Calculated properties

Measurements on unstrained KTaO3 (Pm-3m) find a smallest direct gap of 4.35 eV (single crystal, spectroscopic ellipsometry). We ran ωB97X on cubic perovskite potassium tantalate (+1% uniaxial strain parallel to [110]) and found that its theoretical smallest direct gap is 9.031 eV.
When trigonal Pt₃Se₄Te₂ [P3m1] (at 0.5 GPa) is calculated with HSE06+D3(BJ), the volume is 20 Å³ per atom.
We ran PET-OMat-S (machine-learned potential) on zinc-blende gallium arsenide [F4̄3m] (sheared by +1.5% between the [110] and [001] axes) and found that its lowest optical phonon at the zone centre (negative if imaginary) is 249.5 cm⁻¹.
Experiment gives Pb3O4 (P42/mbc) a refractive index of 2.4 (pigment, visible light). We ran r²SCAN on orthorhombic Pb₃O₄ (red lead) [Pbam] and found that its lowest optical phonon at the zone centre (negative if imaginary) is 31.54 cm⁻¹, its mean electronic relative permittivity is 5.906 and its long-wavelength refractive index (mean over directions) is 2.430.